Q: What does HSE06 hybrid DFT give for Mg4Nb2O9 (P-3c1)?
A: The lattice constant a is 5.148 Å, the lattice constant c is 13.98 Å, the density is 4.419 g/cm³ and the mean distance to the nearest neighbour is 1.954 Å.
Experimentally, Mg4Nb2O9 (P-3c1) has a = 5.171 Å (Nb2Mn4O9 type).

Task: estimate the r2SCAN meta-GGA result for YCu2BiO2Se2 (Cmm2).
Answer: lattice constant a 5.515 Å, lattice constant b 16.50 Å, lattice constant c 8.871 Å, density 7.588 g/cm³, mean distance to the nearest neighbour 2.385 Å and shortest distance from Y to its first shell of neighbours 2.261 Å

Task: estimate the r2SCAN meta-GGA result for ordered ScSe0.2S0.8 (R-3m).
Answer: lattice constant a 3.716 Å, lattice constant c 45.62 Å, density 3.944 g/cm³ and mean distance to the nearest neighbour 2.606 Å

Q: What does r2SCAN meta-GGA give for Ir3Si2 (P-3m1) (-1% (0001) biaxial strain)?
A: The lattice constant a is 3.945 Å, the lattice constant c is 5.230 Å, the density is 14.91 g/cm³, the mean distance to the nearest neighbour is 2.397 Å, the shortest distance from Si to its first shell of neighbours is 2.366 Å and the longest distance from Si to its first shell of neighbours is 2.807 Å.
Experiment gives unstrained Ir3Si2 (hexagonal, P63/mmc) a density of 15.22 g/cm³.

Task: estimate the HSE06 hybrid DFT result for HfZrMoTiO8 (P222) (+0.8% [010] uniaxial strain).
Answer: lattice constant a 4.914 Å, lattice constant b 5.099 Å, lattice constant c 5.054 Å, density 7.101 g/cm³, mean distance to the nearest neighbour 1.954 Å and shortest distance from O to its first shell of neighbours 1.865 Å

Task: estimate the DFT (PBEsol) result for Co2Pt2NiAl (C2/m) (+1.5% [001] uniaxial strain).
Answer: lattice constant a 8.252 Å, lattice constant b 3.659 Å, lattice constant c 5.294 Å, density 13.09 g/cm³, mean distance to the nearest neighbour 2.551 Å and shortest distance from Al to its first shell of neighbours 2.539 Å

Task: estimate the r2SCAN meta-GGA result for HfZrTi2Pd4Cu4Ga4 (I-42m).
Answer: lattice constant a 6.104 Å, lattice constant c 12.78 Å, density 9.238 g/cm³, mean distance to the nearest neighbour 2.650 Å, shortest distance from Hf to its first shell of neighbours 2.711 Å and longest distance from Hf to its first shell of neighbours 3.220 Å

Q: What does HSE06+D3 give for CCl3F3Si (C2/m) (pressure: 6 GPa)?
A: The lattice constant a is 10.93 Å, the lattice constant b is 8.519 Å, the lattice constant c is 5.578 Å, the density is 2.605 g/cm³, the mean distance to the nearest neighbour is 1.653 Å and the shortest distance from Cl to its first shell of neighbours is 1.983 Å.
In experiments on CCl3F3Si (C2/m), a = 11.644, b = 9.383, c = 6.227 Å (single crystal, single-crystal X-ray diffraction, on the paper's own axes).

Task: estimate the r2SCAN meta-GGA result for nine-layer rhombohedral barium ruthenium trioxide (-0.75% [1-100] uniaxial strain).
Answer: lattice constant a 5.726 Å, lattice constant c 21.61 Å, density 6.942 g/cm³, mean distance to the nearest neighbour 2.164 Å, shortest distance from O to its first shell of neighbours 1.967 Å and longest distance from O to its first shell of neighbours 2.007 Å
Measurements on unstrained BaRuO3 (9R, R-3m) find a = 5.75, c = 21.6 Å (ceramic).

Task: estimate the r2SCAN meta-GGA result for BaSr3Cd4Bi4S2 (Amm2) (pressure: 6 GPa).
Answer: lattice constant a 6.947 Å, lattice constant b 6.948 Å, lattice constant c 16.64 Å, density 7.237 g/cm³, mean distance to the nearest neighbour 2.794 Å and shortest distance from Sr to its first shell of neighbours 2.768 Å

Task: estimate the r2SCAN meta-GGA result for FeCo15Ni4 (P4/mmm) (pressure: 2.5 GPa).
Answer: lattice constant a 3.491 Å, lattice constant c 17.46 Å, density 9.168 g/cm³, mean distance to the nearest neighbour 2.455 Å, shortest distance from Fe to its first shell of neighbours 2.468 Å and longest distance from Fe to its first shell of neighbours 2.506 Å

Q: What does r²SCAN+rVV10 give for MoPt3S8 (C2/m)?
A: The lattice constant a is 21.84 Å, the lattice constant b is 3.487 Å, the lattice constant c is 6.172 Å, the density is 6.889 g/cm³, the mean distance to the nearest neighbour is 2.395 Å and the β of the conventional cell is 105.9 °.

Task: estimate the r2SCAN meta-GGA result for Y4C3 (I-43d) (pressure: 1.5 GPa).
Answer: lattice constant a 7.832 Å, density 5.416 g/cm³ and mean distance to the nearest neighbour 2.429 Å

Task: estimate the r2SCAN meta-GGA result for Ba2LaBiO6 (C2/m).
Answer: lattice constant a 10.72 Å, lattice constant b 6.204 Å, lattice constant c 6.271 Å, density 6.996 g/cm³, mean distance to the nearest neighbour 2.259 Å and β of the conventional cell 125.1 °

Task: estimate the PBE+U result for MnFeV3O10 (C2/m).
Answer: lattice constant a 20.51 Å, lattice constant b 3.614 Å, lattice constant c 10.05 Å and β of the conventional cell 97.90 °

Q: What does r2SCAN meta-GGA give for Mo3RuIrPt (Amm2) (at 8 GPa)?
A: The lattice constant a is 8.879 Å, the lattice constant b is 2.737 Å, the lattice constant c is 14.33 Å, the density is 14.81 g/cm³, the mean distance to the nearest neighbour is 2.706 Å and the shortest distance from Pt to its first shell of neighbours is 2.728 Å.

Task: estimate the r2SCAN meta-GGA result for Y2NiZn (P21/m) (+1.6% [001] uniaxial strain).
Answer: lattice constant a 5.792 Å, lattice constant b 4.376 Å, lattice constant c 7.423 Å, density 5.786 g/cm³, mean distance to the nearest neighbour 2.754 Å and shortest distance from Y to its first shell of neighbours 2.783 Å

Q: What does r2SCAN meta-GGA give for In3Ga4P6As (Cm)?
A: The lattice constant a is 17.52 Å, the lattice constant b is 4.006 Å, the lattice constant c is 9.834 Å, the density is 4.590 g/cm³, the mean distance to the nearest neighbour is 2.406 Å and the β of the conventional cell is 112.1 °.

Q: What does r2SCAN meta-GGA give for K3SiH7 (P4/mbm)?
A: The lattice constant a is 7.447 Å, the lattice constant c is 5.489 Å, the density is 1.663 g/cm³ and the mean distance to the nearest neighbour is 2.013 Å.

Q: What does HSE06 hybrid DFT give for Mg6SeS2Te3 (P31m) (-0.5% (0001) biaxial strain)?
A: The lattice constant a is 7.446 Å, the lattice constant c is 7.054 Å, the density is 3.293 g/cm³, the mean distance to the nearest neighbour is 2.555 Å, the shortest distance from Te to its first shell of neighbours is 2.719 Å and the longest distance from Te to its first shell of neighbours is 2.800 Å.

Task: estimate the r2SCAN meta-GGA result for GeBi2Se2Te2 (R-3m) (pressure: 2 GPa).
Answer: lattice constant a 4.107 Å, lattice constant c 39.53 Å, density 7.798 g/cm³, mean distance to the nearest neighbour 2.886 Å, shortest distance from Bi to its first shell of neighbours 2.899 Å and longest distance from Bi to its first shell of neighbours 2.899 Å

Task: estimate the r²SCAN+rVV10 result for WNb3S7Te (Pm) (+1.2% biaxial strain in the (001) plane).
Answer: lattice constant a 5.858 Å, lattice constant b 3.385 Å, lattice constant c 12.55 Å, density 5.435 g/cm³, mean distance to the nearest neighbour 2.477 Å and shortest distance from W to its first shell of neighbours 2.402 Å

Q: What does HSE06 hybrid DFT give for Li4Ba2SrCaP4 (C2/m)?
A: The lattice constant a is 17.94 Å, the lattice constant b is 4.412 Å, the lattice constant c is 7.651 Å, the density is 3.357 g/cm³, the mean distance to the nearest neighbour is 2.752 Å and the β of the conventional cell is 115.2 °.

Q: What does r2SCAN meta-GGA give for ordered Hf0.25Ti0.75Se2 (C2/m)?
A: The lattice constant a is 11.59 Å, the lattice constant b is 7.267 Å, the lattice constant c is 6.474 Å, the density is 5.812 g/cm³, the mean distance to the nearest neighbour is 2.523 Å and the β of the conventional cell is 90.10 °.